Calculated properties

YNbInC in P63mc by DFT (PBE) -> density 6.828 g/cm³, mean distance to the nearest neighbour 2.492 Å, lattice constant a 3.353 Å, lattice constant c 15.42 Å, mean distance from the Y site to its 3 nearest neighbours 2.450 Å
MgO in Fm-3m, +0.75% uniaxial strain along [110] by DFT (PBE) -> density 3.478 g/cm³, mean distance to the nearest neighbour 2.118 Å, shortest distance from O to its first shell of neighbours 2.118 Å, longest distance from O to its first shell of neighbours 2.131 Å, mean transverse strain -0.130 %; vs measured: unstrained MgO (Fm-3m): density 3.581 g/cm³
Ba2LaTaO6 in C2/m by DFT (PBE) -> density 6.974 g/cm³, mean distance to the nearest neighbour 2.194 Å, lattice constant a 10.58 Å, lattice constant b 6.131 Å, lattice constant c 6.193 Å, β of the conventional cell 125.1 °
As$_{2}$GaIn in P3m1 by DFT-LDA -> density 5.629 g/cm³, mean distance to the nearest neighbour 2.490 Å, lattice constant a 4.098 Å, lattice constant c 13.57 Å, mean distance from the As site to its 4 nearest neighbours 2.522 Å
SiTa in Fm$\bar{3}$m by r2SCAN meta-GGA -> density 10.25 g/cm³, mean distance to the nearest neighbour 2.568 Å, lattice constant a 5.136 Å, mean distance from the Si site to its 6 nearest neighbours 2.568 Å
WRuN in I-4m2 by r2SCAN meta-GGA -> density 14.07 g/cm³, mean distance to the nearest neighbour 2.069 Å, lattice constant a 4.153 Å, lattice constant c 8.184 Å, mean distance from the W site to its 3 nearest neighbours 2.070 Å
half-Heusler CoSbZr by DFT (PBE) -> density 7.970 g/cm³, mean distance to the nearest neighbour 2.640 Å, lattice constant a 6.097 Å, mean distance from the Sb site to its 4 nearest neighbours 2.640 Å; vs measured: a = 6.068 Å (half-Heusler)
O$_{8}$Si$_{2}$SnTi in P3, P3-ordered, unlike-pair fraction 88% by DFT (PBE) -> density 2.332 g/cm³, mean distance to the nearest neighbour 1.677 Å, lattice constant a 5.565 Å, lattice constant c 18.62 Å